Compound & Symmetry & System & Method & Remark & Result & lab value \\
\hline
BaGd2O4 & Fd-3m & at 600 K & r²SCAN & - & frequency below which phonons contribute 50% of κ$_L$ in 100 nm grains 51 cm⁻¹; frequency below which phonons contribute 90% of κ$_L$ in 100 nm grains 134 cm⁻¹ & - \\
Br$_6$K$_3$V & R-3c, rhombohedral & - & r2SCAN+U+rVV10 & - & per-axis rms displacement of K atoms from equilibrium at 298 K 0.177 angstrom; per-axis rms displacement of V atoms from equilibrium at 298 K 0.126 angstrom; per-axis rms displacement of Br atoms from equilibrium at 298 K 0.158 angstrom & - \\
Nb$_4$SiTe$_4$ & Pbam, orthorhombic & at 600 K & r2SCAN+rVV10 & - & third- to second-order force ratio F$_3$/F$_2$ in percent at classical thermal displacements 21; Γ$_{4ph}$ as a percentage of Γ$_{total}$ for heat-carrying phonons 6; percent of lattice heat conduction due to interband phonon tunneling 2 & - \\
AlBaFO$_4$Sr$_2$ & I4/mcm, tetragonal & holes & r2SCAN+SOC & - & max. power factor/τ (T = 300 K) 16 ×10¹⁰ W/(m K² s); max. power factor/τ (T = 600 K) 29 ×10¹⁰ W/(m K² s); max. power factor/τ (T = 900 K) 33 ×10¹⁰ W/(m K² s) & - \\
Ge2TeSe & Pm & at 300 K & r2SCAN+rVV10 & - & κ$_{lat}$ (a axis) 2.0 W/mK; b-axis lattice thermal conductivity 3.8 W/mK; lattice thermal conductivity κ$_l$ in the c direction 2.1 W/mK & Ge2TeSe (alloy, R3m): thermal conductivity 1 W/(m K) (300 K, less the electrons' part) \\
CaPtSi3 & I4mm & - & r2SCAN+SOC & The undoped crystal's own electrons and holes change the coefficient by 10 μV/K or more up to 10²¹ per cm³ at 300 K, up to 10²¹ at 600 K and up to 10²¹ at 900 K, and the second set's often at heavier doping and lower temperature too. Those values, of which some even have their sign reversed, hang on the overlap, and on giving electrons and holes the same relaxation time & σ$_a$/τ (undoped, 300 K) 450 ×10¹⁸ per Ω m s; σ$_a$/τ (undoped, 600 K) 450 ×10¹⁸ per Ω m s; σ$_a$/τ (undoped, 900 K) 450 ×10¹⁸ per Ω m s; intrinsic σ/τ along c at 300 K 350 ×10¹⁸ per Ω m s; intrinsic σ/τ along c at 600 K 350 ×10¹⁸ per Ω m s; intrinsic σ/τ along c at 900 K 350 ×10¹⁸ per Ω m s & - \\
BaCaTe$_2$ & R-3m, rhombohedral & - & r2SCAN and r2SCAN+rVV10 & - & static relative permittivity 11.3 & - \\
Al$_4$O$_7$Sr & Pmn2$_1$, orthorhombic & at 300 K & r²SCAN & - & lattice thermal conductivity along the a axis within a single 100 nm grain 1.2 W/mK; single-grain lattice thermal conductivity κ$_l$ (b axis, 100 nm grain) 2.1 W/mK; c-axis lattice thermal conductivity of a single 100 nm grain 2.5 W/mK & - \\
CaAg2Te2 & P-3m1 & - & HSE06+SOC & - & n$_i$ at 900 K 9.9e+14 cm⁻³ & - \\
Na6MnSe4 & P63mc & - & r2SCAN+rVV10 and HSE06 & signs depend on the cell's orientation & piezoelectric coefficient d$_{15}$ 9.8 pC/N; piezoelectric coefficient d$_{31}$ 5.2 pC/N; piezoelectric coefficient d$_{33}$ -13.6 pC/N & - \\
As$_2$LaO$_2$YZn$_2$ & P4mm, tetragonal & at 600 K & r²SCAN & - & 50% quantile of the κ$_L$-weighted phonon frequency distribution 63 cm⁻¹; 90% quantile of the κ$_L$-weighted phonon frequency distribution 380 cm⁻¹ & - \\
Sr2NI & R-3m & at 300 K & r2SCAN+rVV10 & - & phononic part of the thermal conductivity 3.4 W/mK; isotope-pure lattice thermal conductivity (LTC) 3.4 W/mK; lattice contribution to the thermal conductivity with 100 nm grains 2.7 W/mK; lattice thermal diffusivity 2.3 mm²/s; volumetric heat capacity at constant volume 1.47 MJ/(m³ K); C$_v$-weighted anharmonic phonon linewidth as % of frequency 3.6 & - \\